Calculated properties

We ran SevenNet-l3i5+D3(BJ) (machine-learned potential) on H4CaMgO4 (C2/m, No. 12) (remark: without LO-TO splitting) and found that its highest-frequency Γ mode without LO–TO splitting is 3749 1/cm.

When AgInTe2 (R3m) is calculated with rev-vdW-DF2, the ρ is 7.167 g/cm³, the average distance from each atom to its closest neighbor is 2.890 Å, the a-axis lattice constant is 4.424 Å, the cell length c is 19.60 Å and the average of the 6 shortest interatomic distances from the In site is 2.985 Å. In experiments on AgInTe2 (chalcopyrite, I-42d), the density is 6.12 g/cm³ (X-ray).

We ran PET-MAD-S 1.6 (machine-learned potential) on thallium lead iodide (Cmcm, No. 63) ([001]–[100] shear strain: +3%) and found that its strain energy per atom is 0.808 meV/atom and its shear stress σ_s is 0.204 GPa.

We ran DFT (LDA) on BiMnTe3 (C2/m, No. 12) and found that its net spin moment is 0.00 μB per atom.

When Y2InGaO6 (P-6m2, No. 187) is calculated with DFT-PBEsol, the electron effective mass is 0.37 mₑ.

When calcite-type gallium borate (R-3c, No. 167) is calculated with DFT-PBEsol, the lowest optical phonon frequency at Γ (imaginary shown as negative) is 214.9 1/cm.

When cubic terbium dihydride (under biaxial strain of -0.75% in the (111) plane) is calculated with DFT-PBEsol (remark: not the ground state), the a-axis lattice constant is 5.159 Å, the ρ is 7.786 g/cm³, the average distance from each atom to its closest neighbor is 2.232 Å, the shortest center-to-vertex distance in the Tb coordination polyhedron is 2.232 Å, the distance from Tb to its farthest first-shell neighbor is 2.239 Å and the ε_⊥ (normal to the (111) plane) is 0.286 %. Experimentally, unstrained TbH2 (Fm-3m) has a = 5.246 Å. Experimentally, unstrained TbH2 (fluorite, Fm-3m) has a density of 7.4 g/cm³.

We ran PET-MAD-S 1.6 (machine-learned potential) on Ti2NbCN2 (Imm2) and found that its lowest optical phonon frequency at Γ (imaginary shown as negative) is 165.0 1/cm.

We ran PBE+D3 on LiBaGaP2 (I-4m2) (+2% uniaxial strain along [001], other dimensions held) and found that its calculated minimum vertical band gap is 0.743 eV.

We ran DFT-PBE on CoPd (C2/m, No. 12) (ε_biax = +1% in the (100) plane, all other strains zero) and found that its D(E) averaged from about 0.2 eV below to about 0.2 eV above E_F is 1.219 states/eV per atom, its ⟨v_F⟩ is 2.591 10⁵ m/s, its spin polarization ratio near the Fermi energy is -78.31 %, its maximum local spin moment is 1.988 μB, its strain energy per atom is 3.546 meV/atom and its avg. in-plane stress (+ = tension) is 3.966 GPa. In experiments on unstrained CoPd (alloy, Fm-3m), the ordered moment is 2 μB (for Co, neutron diffuse scattering).

When Ga2AlAs3 (P3m1, No. 156) (ε_biax = -2.4% in the (10-10) plane, all other strains zero) is calculated with GFN1-xTB (tight binding) (remark: without LO-TO splitting), the highest-frequency Γ mode without LO–TO splitting is 357 1/cm.

When Ge3Si3N8 (P-6) (at 20 GPa) is calculated with DFT-PBE, the volume per atom is 10.6 A^3/atom.

We ran DFT-PBEsol on BaPbZr2O6 (Pmm2) (-3% biaxial strain in the (001) plane) and found that its lowest optical phonon frequency at Γ (imaginary shown as negative) is 52.74 1/cm, its average ε_∞ is 5.413 and its mean long-wavelength refractive index is 2.327.

When a two-dimensional structure of As2SeS2 (+2% equibiaxial in-plane strain) is calculated with DFT-PBE, the average distance from each atom to its closest neighbor is 2.319 Å, the thickness d from the bottommost to the topmost atom is 2.946 Å, the shortest center-to-vertex distance in the S coordination polyhedron is 2.280 Å and the distance from S to its farthest first-shell neighbor is 2.311 Å.

We ran DFT (LDA) on HfNbW2Mo2 (Imm2, No. 44) and found that its volume per atom is 17.0 A^3/atom.

When half-Heusler LiMgBi (F-43m, No. 216) is calculated with DFT (LDA), the volume per atom is 24.7 A^3/atom.

When InGaAlAs3 (P3m1, No. 156) is calculated with GFN1-xTB (tight binding) (remark: without LO-TO splitting), the highest-frequency Γ mode without LO–TO splitting is 326 1/cm.

We ran revPBE on lead hafnate (P4mm, No. 99) (remark: doubtful: it includes the strain energy of another functional's geometry) and found that its formation energy is -2.36 eV atom⁻¹.

We ran GW (G₀W₀@PBE) on 4H-silicon carbide (under biaxial strain of +1% in the (0001) plane) and found that its calculated minimum vertical band gap is 4.287 eV. When unstrained SiC (3C, F-43m) is measured, the smallest direct gap is 6.0 eV (298 K).

We ran SevenNet-l3i5 (machine-learned potential) on PbCaZr2O6 (P4/mmm, No. 123) and found that its formation energy is -2.72 eV atom⁻¹.

When C7Sn (P3m1, No. 156) is calculated with PET-OMat-S (machine-learned potential), the lowest optical phonon frequency at Γ (imaginary shown as negative) is 67.78 1/cm.

We ran DFT-PBEsol on Al3NO3 (R-3m, No. 166) (-1% uniaxial deformation along [0001]) and found that its volume per atom is 9.1 A^3/atom.

We ran DFT-PBEsol on rhombohedral bismuth ferrite and found that its formation energy is -1.27 eV atom⁻¹.

When Ga2AlP3 (I-4m2) is calculated with DFT-PBEsol, the volume per atom is 20.2 A^3/atom.